First-principles data

crystal & symmetry & system & method & remark & result & experiment \\
\hline
ordered BeTe₀.₇₅Se₀.₂₅ & No. 38 & under biaxial strain of +1% in the (010) plane & hybrid DFT (HSE06) & - & computed min. direct gap 2.603 eV; strain energy 1.486 meV per atom; mean biaxial stress (tension positive) 1.071 GPa & - \\
wurtzite AlSb & - & under biaxial strain of +0.75% in the (0001) plane & DFT (r2SCAN) & - & computed bandgap energy 1.26 eV & unstrained AlSb (zincblende, F-43m): band gap = 1.6 eV (0 K) \\
Mo8NbW & P-1 & - & DFT (r2SCAN) & - & average volume per atom 15.9 Å³/atom & - \\
Ta₃MoZn₂C₂ & No. 156 & - & hybrid DFT (HSE06) & - & average volume per atom 14.0 Å³/atom & - \\
wurtzite SiC & - & +1.5% (112̄0) biaxial strain, out-of-plane dimension fixed & DD-r2SCANH & - & computed min. direct gap 5.344 eV & unstrained SiC (3C, F-43m): smallest direct gap = 6.0 eV (298 K) \\
In₂GaP₂As & No. 119 & under biaxial strain of -1.5% in the (001) plane & DFT (r2SCAN) & - & computed bandgap energy 0.88 eV & - \\
Cd₂Mg₃ZnS₆ & No. 1 & - & hybrid DFT (HSE06) & without LO-TO splitting & highest phonon wavenumber at q = 0 (without LO–TO splitting) 355 1/cm & - \\
MgCu3B & Pm-3m & - & DFT (LDA) & - & B_0 137 GPa & - \\
Rh₂As₂SeS & No. 4 & - & hybrid DFT (HSE06) & - & computed bandgap energy 1.68 eV & - \\
SrZn₃O₄ & No. 221 & - & AM05 & without LO-TO splitting & highest phonon wavenumber at q = 0 (without LO–TO splitting) 592 1/cm & - \\
LuAlTa₂O₈ & No. 65 & - & mBEEF & doubtful: it includes the strain energy of another functional's geometry & heat of formation -3.23 eV per atom & - \\
SrCO3 & R3m & +1% uniaxial strain along [1-100] & DFT (r2SCAN) & - & strain energy 0.492 meV per atom; longitudinal stress in uniaxial tension (+) or compression (−) 1.228 GPa & - \\
Ca2AuGa3 & Cm & -2.4% uniaxial strain along [001] & MACE-MPA-0 (machine-learned potential) & without LO-TO splitting & highest phonon wavenumber at q = 0 (without LO–TO splitting) 179 1/cm & - \\
AgLaY & No. 63 & constrained to the MgLaY lattice & DFT (PBEsol) & - & λ_e-ph 0.704; electron mean free path λ (300 K) 1.994 nm & - \\
Sc₂SbAsO₆ & No. 160 & - & hybrid DFT (HSE06) & - & lowest optical phonon frequency at Γ (imaginary shown as negative) 75.19 1/cm & - \\
hcp Co & No. 194 & +2% [11̄00] uniaxial strain & PBEsol+SOC & - & computed bandgap energy 0.00 eV & unstrained Co (P63/mmc): band gap = 0 eV (a metal, no gap) \\
PtSb₂ & No. 225 & - & WC & doubtful & mean Fermi velocity ⟨v_F⟩ 7.254 10⁵ m/s & - \\
CdPb₃Se₃Te & No. 160 & - & PET-MAD-S 1.6 (machine-learned potential) & - & elastic stiffness constant C44 11.24 GPa; Poisson's ratio (Hill) 0.340; isotropic aggregate V_P 2.215 km s⁻¹; transverse wave speed c_T in a polycrystalline solid 1.091 km s⁻¹; Debye temperature derived from elastic moduli 113.9 K & - \\
CsLaTe₂O₈ & No. 164 & - & BEEF-vdW & - & elastic stiffness constant C33 15.51 GPa; elastic stiffness constant C44 11.92 GPa; Poisson's ratio (Hill) 0.250; isotropic aggregate V_P 2.889 km s⁻¹; transverse wave speed c_T in a polycrystalline solid 1.669 km s⁻¹; Debye temperature derived from elastic moduli 189.2 K & - \\
SrMg₅As₄ & No. 164 & constrained to the SrMg₅P₄ lattice & r2SCAN0 & - & computed min. direct gap 3.369 eV & - \\
Y4BiP2Se & P2/m & - & DFT (PBEsol) & - & heat of formation -1.57 eV per atom & - \\
antiferroelectric KCN & - & strained +6.75% in shear between [001] and [100] & DFT (r2SCAN) & - & average distance from each atom to its closest neighbor 1.731 angstrom; shortest C nearest-neighbour distance 1.169 angstrom; distance from carbon to the furthest atom in its first coordination sphere 1.169 angstrom & - \\
Hf₂SnVSe₈ & No. 156 & - & MS1 & doubtful: it includes the strain energy of another functional's geometry & heat of formation -0.91 eV per atom & - \\
Tm2In & P63/mmc & - & DFT (LDA) & - & electronic density of states near the Fermi level (within about 0.4 eV) 6.618 states/eV per atom; spin polarisation of the electronic states near the Fermi level -86.66 %; maximum local spin moment 1.300 μB & - \\